First-principles data

Q: What does HSE06 hybrid DFT give for Ga1 Rh1 Zr1 [P-6m2]?
A: The calculated VBM–CBM gap is 0.0 eV.

Q: What does HSE06 hybrid DFT give for Ag2HgSnSe4 [Pmn21] (+1% uniaxial strain along [010])?
A: The calculated VBM–CBM gap is 0.5 eV.

Q: What does rMS-RPBEl give for Mn1 Pd2 Pt1 [P4/mmm]?
A: The calculated VBM–CBM gap is 0.0 eV.

Task: estimate the HISS result for C14H18Ag2Cl4N2 [C2/m] (+3% biaxial strain in the (001) plane, other dimensions held).
Answer: calculated VBM–CBM gap 1.9 eV

Q: What does BLYP give for Al1 Cu2 Ir3 [P4mm]?
A: The calculated VBM–CBM gap is 0.0 eV.

Q: What does HSE06 hybrid DFT give for RbAg2AuS2 [C2/c]?
A: The calculated VBM–CBM gap is 2.6 eV.

Task: estimate the HISS result for Bi1 Cl6 Cr1 [C2] (spins up-up-down).
Answer: calculated VBM–CBM gap 3.9 eV

Q: What does evGW0@r2SCAN give for Cd1 In4 Se7 [C2/c] (on the lattice of CdGa4Se7)?
A: The calculated VBM–CBM gap is 1.4 eV.

Task: estimate the HSE06 hybrid DFT result for Ag1 Cr1 Na1 O4 [I-4].
Answer: calculated VBM–CBM gap 3.1 eV

Task: estimate the HSE06+D3(BJ) result for Pd1 S6 Ta2 [C2/m] (+2% biaxial strain in the (100) plane).
Answer: calculated VBM–CBM gap 0.4 eV
As measured, Pd1 S6 Ta2 (C2/m) has a band gap of 0.82 eV (nanostructure, 3 layers).

Task: estimate the mBJ result for Hg2 S1 Se3 Zn2 [R3m] (on the lattice of Cd2Hg2SSe3).
Answer: calculated VBM–CBM gap 0.7 eV

Q: What does HSE06 hybrid DFT give for Al6 Cu2 Ni1 Pt1 [P3m1] (+1% biaxial strain in the (0001) plane)?
A: The calculated VBM–CBM gap is 0.0 eV.

Task: estimate the evGW0@r2SCAN result for CS14 [R-3m] (at 8 GPa).
Answer: calculated VBM–CBM gap 3.4 eV

Task: estimate the HSEsol result for Ba1 Ge1 Ir1 [P4/nmm].
Answer: calculated VBM–CBM gap 0.0 eV

Task: estimate the HSE06+D3(BJ) result for Nb3AsS6 [P21/m].
Answer: calculated VBM–CBM gap 0.0 eV

Task: estimate the DFT-LDA result for P1 S1 Y1 Zn1 [R-3m].
Answer: calculated VBM–CBM gap 1.0 eV

Q: What does r2SCAN meta-GGA give for P1 V1 [I41md]?
A: The calculated VBM–CBM gap is 0.0 eV.

Q: What does HSE06 hybrid DFT give for Sb4 Ti1 Zr3 [P3m1]?
A: The calculated VBM–CBM gap is 0.0 eV.

Task: estimate the M11 result for Cd3 Pb3 S2 Se4 [P3m1].
Answer: calculated VBM–CBM gap 5.9 eV

Q: What does HSE06 hybrid DFT give for In2 Ni3 Te2 [C2/m] (+1.5% biaxial strain in the (100) plane)?
A: The calculated VBM–CBM gap is 0.0 eV.

Task: estimate the HSE06 hybrid DFT result for Au1 Ni1 Pd1 Zn3 [I4/mmm] (+0.75% biaxial strain in the (110) plane).
Answer: calculated VBM–CBM gap 0.0 eV

Task: estimate the HSE06+D3 result for In6TeSe2S3 [P3m1].
Answer: calculated VBM–CBM gap 0.8 eV

Task: estimate the r2SCAN meta-GGA result for Ga1 Rh2 V1 [I4/mmm].
Answer: calculated VBM–CBM gap 0.0 eV

Task: estimate the HSE06 hybrid DFT result for Ba6 Ge1 O2 Si1 [I-42m] (+3% uniaxial strain along [110], other dimensions held).
Answer: calculated VBM–CBM gap 0.3 eV

Q: What does DFT (PBEsol) give for Al1 Mg2 Na1 Se4 [I-42m]?
A: The calculated VBM–CBM gap is 2.4 eV.

Q: What does optPBE-vdW give for Al5PtPd2 [I4/mmm]?
A: The calculated VBM–CBM gap is 0.0 eV.

Task: estimate the HSE06 hybrid DFT result for Ru3Ni3Ge2Si2 [Cm] (-0.5% biaxial strain in the (010) plane).
Answer: calculated VBM–CBM gap 0.0 eV

Task: estimate the HSE06 hybrid DFT result for Li3PSe4 [Pmn21].
Answer: calculated VBM–CBM gap 2.9 eV

Task: estimate the DFT (PBEsol) result for Mg4 Rb1 Sb3 [P4/mmm].
Answer: calculated VBM–CBM gap 0.7 eV

Q: What does AM05 give for B20 MnSi [P213]?
A: The calculated VBM–CBM gap is 0.0 eV.
Experiment gives it a band gap of 0 eV (a metal, no gap).

Q: What does QSGW give for Al2 Ru1 Ti1 [F-43m]?
A: The calculated VBM–CBM gap is 0.8 eV.

Task: estimate the HSE06 hybrid DFT result for Cu2GeTe3 [Imm2] (-0.5% uniaxial strain along [001]).
Answer: calculated VBM–CBM gap 0.0 eV